Crystal; Space group; experiment; Functional; Volume [Å³/atom]
CaHoGaO₄; Pnma; -; r2SCAN meta-GGA; 13.9
Al₄TiO₈; C2/m; -; HSE06 hybrid DFT; 10.1
Sr4Zr3TiO12; P-1; -; r2SCAN meta-GGA; 13.4
ordered Cd₀.₇₅Zn₀.₂₅Se; I-42m; -; r2SCAN+rVV10; 26.8
NbMnB₃; Cmcm; -; r2SCAN meta-GGA; 9.0
SrCu₃Al₅; Cmcm; -; r2SCAN meta-GGA; 17.7
MgZr₂Cu; P4/mmm; -; r2SCAN meta-GGA; 20.1
ordered Mo₃Ge₀.₅Si₀.₅; Pm-3; -; r2SCAN meta-GGA; 14.8
ScSbSe₃; R3m; -; optB86b-vdW; 25.4
sodium tellurite; P2₁/c; volume 14.67 Å³/atom (diffraction); HSE06 hybrid DFT; 14.7
BiPd₂Te₃; P2₁; -; r2SCAN meta-GGA; 25.0
ErMo2Al4; I4/mmm; -; r2SCAN meta-GGA; 17.0
manganese(II) nitrate; Pa-3; volume 11.85 Å³/atom (diffraction); r2SCAN meta-GGA; 12.4
Fe₂VSe₄; C2/m; -; r2SCAN meta-GGA; 20.5
YZrSn; I4/mmm; -; DFT (PBEsol); 25.0
lanthanum zinc titanate; P2₁/c; volume 12.33 Å³/atom (diffraction); r2SCAN meta-GGA; 12.4